DFT (r2SCAN) run on SrGeSn2O6 (Imm2, no. 44) (remark: doubtful: this method may have relaxed the cell to another structure than the given one) finished: directionally averaged hole effective mass (harmonic mean) = 1.790 m₀
PET-OMAD-S (machine-learned potential) run on Ba2SrAg (P4mm, no. 99) finished: elastic modulus C44 = 9.14 GPa, ν_VRH = 0.229, longitudinal wave velocity of the polycrystalline aggregate = 2.353 km s⁻¹, polycrystalline transverse sound velocity = 1.396 km s⁻¹, θD from elastic constants = 131.5 K
SCAN+rVV10 run on Ti4LiCu (Cmmm) finished: electronic density of states near the Fermi level (within about 0.2 eV) = 0.681 states/eV per atom
hybrid DFT (HSE06) run on NiCoSe2 (R-3m, no. 166) finished: volume = 19 Å^3/atom
DFT-LDA run on CdMg5S5Se (P3m1, no. 156) finished: volume = 23 Å^3/atom
DFT (r2SCAN) run on Fr2MoAuI6 (Fm-3m, no. 225) finished: largest local spin magnetic moment μ_spin = 2.600 μB
DFT (PBEsol) run on BiSeO (I4/mmm) finished: min. optical phonon freq. at Γ (imag. as negative) = 53.23 1/cm
DFT (r2SCAN) run on Nb2WMo (Pmmm) finished: electronic density of states near the Fermi level (within about 0.2 eV) = 0.641 states/eV per atom, average band velocity magnitude at EF = 7.105 10⁵ m/s, VRH shear modulus G = 74.51 GPa, aggregate Young's modulus Y (VRH) = 202.2 GPa, ν_VRH = 0.357, longitudinal wave velocity of the polycrystalline aggregate = 5.378 km s⁻¹
TM run on BaCaPdGa (R3m, no. 160) (remark: doubtful: it includes the strain energy of another functional's geometry) finished: formation energy per atom = -0.4 eV atom⁻¹
DFT (PBEsol) run on NbCu (P4/mmm, no. 123) finished: elastic modulus C13 = 145.6 GPa, elastic modulus C33 = 260.1 GPa, elastic modulus C44 = 114.5 GPa, intraband plasma frequency ωp (isotropic average) = 7.594 eV, intraband plasma frequency ωp (E ∥ ab) = 8.453 eV, c-axis Drude plasma frequency = 5.486 eV
DFT (r2SCAN) run on LuTi2Al2Ga2 (Imm2, no. 44) finished: electronic density of states near the Fermi level (within about 0.4 eV) = 0.768 states/eV per atom, maximum zone-centre vibrational frequency of the computational cell = 387.8 1/cm, excess enthalpy over a mechanical mixture of I4/mmm LuTi2Ga4 and I4/mmm LuTi2Al4 = -1.485 meV atom⁻¹
MACE-MPA-0 (machine-learned potential) run on Na2SrPbI6 (R3) finished: formation energy per atom = -1.4 eV atom⁻¹
HSE06+D3(BJ) run on H4SnP2F2 (C2/m, no. 12) finished: computed E_gap = 2.1 eV
r2SCAN+rVV10 run on TaAu5 (C2/m, no. 12) finished: formation energy per atom = 0.0 eV atom⁻¹
hybrid DFT (HSE06) run on CrB-type VB, uniaxial [010] strain of -1.6% finished: min. optical phonon freq. at Γ (imag. as negative) = 260.8 1/cm
PET-OMAD-S (machine-learned potential) run on BaMgSbF (P4/nmm, no. 129) finished: elastic modulus C44 = 25.97 GPa, ν_VRH = 0.255, longitudinal wave velocity of the polycrystalline aggregate = 3.728 km s⁻¹, polycrystalline transverse sound velocity = 2.139 km s⁻¹, θD from elastic constants = 240.9 K
PET-MAD-S 1.6 (machine-learned potential) run on Zr2GaAl3 (R-3m, no. 166) finished: VRH shear modulus G = 94.10 GPa, aggregate Young's modulus Y (VRH) = 220.2 GPa, elastic modulus C11 = 239.1 GPa, elastic modulus C12 = 48.43 GPa, elastic modulus C13 = 50.93 GPa, elastic modulus C33 = 222.7 GPa
hybrid DFT (HSE06) run on BaAg2Se2 (I4/mmm, no. 139) finished: computed lowest direct band-gap energy E_dir = 1.649 eV
r2SCAN+D3(BJ) run on MgInGaHfO6 (R3) finished: me* = 0.36 m₀
DFT (PBEsol) run on Cs2Li4AsSb (Pmm2) finished: VRH shear modulus G = 10.86 GPa, aggregate Young's modulus Y (VRH) = 27.20 GPa, ν_VRH = 0.252, longitudinal wave velocity of the polycrystalline aggregate = 3.026 km s⁻¹, polycrystalline transverse sound velocity = 1.742 km s⁻¹
DFT-LDA run on NbWIrCu (Pmm2, no. 25) finished: electronic density of states near the Fermi level (within about 0.2 eV) = 0.629 states/eV per atom, average band velocity magnitude at EF = 4.235 10⁵ m/s
DFT (r2SCAN) run on SrCuO2 (Cmcm, no. 63), strained +3.6% in shear between [010] and [001] finished: computed E_gap = 0.0 eV; vs lab value: unstrained SrCuO2 (Cmcm): band gap = 1.42 eV (single crystal, 300 K, polarized absorption)
optB86b-vdW run on Rh2In2Sn (P-3m1, no. 164), under biaxial strain of +3% in the (0001) plane finished: volume = 20 Å^3/atom
optB86b-vdW run on SrZnInSi2 (Imm2, no. 44) finished: electronic density of states near the Fermi level (within about 0.2 eV) = 0.236 states/eV per atom